{"compound": "NbWReS6", "system": "sheet, -0.5% uniaxial strain in its plane, at right angles to a shortest lattice vector", "method": "HSE06@PBE", "remark": "doubtful: the step to a band edge, which was taken from another method's bands, may not hold here", "conduction band minimum below the vacuum level [eV]": 4.1}
{"compound": "MgCaCl4", "space_group": "P2/m", "method": "PBE+D3(BJ)", "D_calc [g cm⁻³]": 2.296, "avg. NN distance rNN [Å]": 2.561}
{"compound": "wurtzite aluminum antimonide", "space_group": "P6_3mc", "method": "GW (G0W0 from PBE)", "calculated lowest direct bandgap [eV]": 1.710, "experiment": "AlSb (zincblende, F-43m): smallest direct gap = 2.3 eV (295 K, critical point E0, electroreflectance)"}
{"compound": "Zr2HfN3", "space_group": "P2_1/m", "system": "+1.5% uniaxial strain along [100]", "method": "PBE", "electronic density of states near the Fermi level (within about 0.4 eV) [states/eV per atom]": 0.314, "strain-induced change in total energy [meV/atom]": 2.898, "uniaxial normal stress (compression negative) [GPa]": 5.156}
{"compound": "WC-type molybdenum mononitride", "space_group": "P-6m2", "method": "PBE+D3(BJ)", "electronic density of states near the Fermi level (within about 0.2 eV) [states/eV per atom]": 0.542, "avg. Fermi velocity vF [10⁵ m/s]": 6.286, "energy relative to the NiAs-type phase [meV/atom]": 91.47}
{"compound": "Mo4SeTe7", "space_group": "P3m1", "system": "+1% uniaxial strain along [1-100]", "method": "LDA", "remark": "doubtful: the gap is so narrow that the bands may be inverted", "electron effective mass m* [m₀]": 0.78}
{"compound": "rocksalt magnesium telluride", "method": "HSE06@PBE", "calculated band gap [eV]": 1.1, "experiment": "MgTe (phase not stated): band gap = 3.6 eV"}
{"compound": "VTa3O10", "space_group": "Pm", "system": "-3% uniaxial strain along [010]", "method": "PET-OMat-S (machine-learned potential)", "average volume per atom [Å³ per atom]": 14}
{"compound": "NiMn2SnO6", "space_group": "R3", "system": "+3% biaxial strain in the (0001) plane, other dimensions held", "method": "HSE03", "calculated band gap [eV]": 0.5}
{"compound": "RuPt2NiSi2", "space_group": "R-3m", "method": "PET-OMat-S (machine-learned potential)", "average volume per atom [Å³ per atom]": 15}
{"compound": "calcium metavanadate", "space_group": "Fm-3m", "method": "r²SCAN", "average volume per atom [Å³ per atom]": 11}
{"compound": "SnSSe", "space_group": "Cm", "system": "-0.8% biaxial strain in the (001) plane", "method": "PBE+D3(BJ)", "electron effective mass m* [m₀]": 0.44}
{"compound": "hafnium disulfide", "space_group": "P4_2/nmc", "method": "HSE06@PBE", "calculated band gap [eV]": 1.5, "experiment": "HfS2 (1T octahedral layered, P-3m1): band gap = 1.96 eV"}
{"compound": "VHfLi2O4", "space_group": "P4/mmm", "method": "PET-OMat-S (machine-learned potential)", "average volume per atom [Å³ per atom]": 10}
{"compound": "Ni4PtCoFe4", "space_group": "Pm", "method": "PBEsol", "electronic density of states near the Fermi level (within about 0.2 eV) [states/eV per atom]": 0.791, "near-EF spin polarization [%]": -52.38, "maximum local spin moment [Bohr magnetons]": 2.778}
{"compound": "NiCo3Fe", "space_group": "Cm", "system": "-0.75% biaxial strain in the (001) plane", "method": "PBEsol", "average volume per atom [Å³ per atom]": 10}